At the AM05 level, Pt4GeSi3 (space group Cmc21) (+1% biaxial strain in the (001) plane) shows a volume of 15 Å3/atom.
At the GGA-PBE level, TaRuCoAl intermetallic (space group P4mm) (at 4 GPa) shows a theoretical VBM–CBM gap of 0.0 eV.
At the r²SCAN level, the hafnium tantalum palladium silicide HfTaPd2Si4 (space group Pm) (+1% biaxial strain in the (100) plane) shows a longest Pd–X distance (X = first-shell neighbor) of 2.898 Å and an εzz (z normal to the (100) plane) of -0.796 %.
According to TASK, the cadmium tin oxide CdSnO2 (space group P4mm) (at 4.5 GPa) has a theoretical Eg^dir of 2.038 eV.
According to PBE+D3(BJ), Ag2CuBr3 (space group P-3m1) (remark: doubtful) has a hole conductivity effective mass (directional harmonic mean) of 0.881 m_e.
According to TPSS, Ge2PbC3 (space group P3m1) (-2.25% uniaxial strain along [0001], other dimensions held) has a density of states within about 0.2 eV of the Fermi energy of 0.134 states/eV per atom.
Experiment gives TaFeSb (F-43m) a band gap of 0.53 eV (room-temperature FTIR reflectance). At the HSE03 level, half-Heusler TaFeSb (space group F-43m) shows a theoretical VBM–CBM gap of 1.4 eV.
According to GGA-PBE, B2 ruthenium monoaluminide (+3% biaxial strain in the (001) plane) has a density of states within about 0.2 eV of the Fermi energy of 0.819 states/eV per atom, a ⟨vF⟩ of 5.347 10⁵ m/s, an energy relative to the unstrained structure of 24.06 meV/atom and a half-trace of the in-plane stress tensor (compression negative) of 9.137 GPa.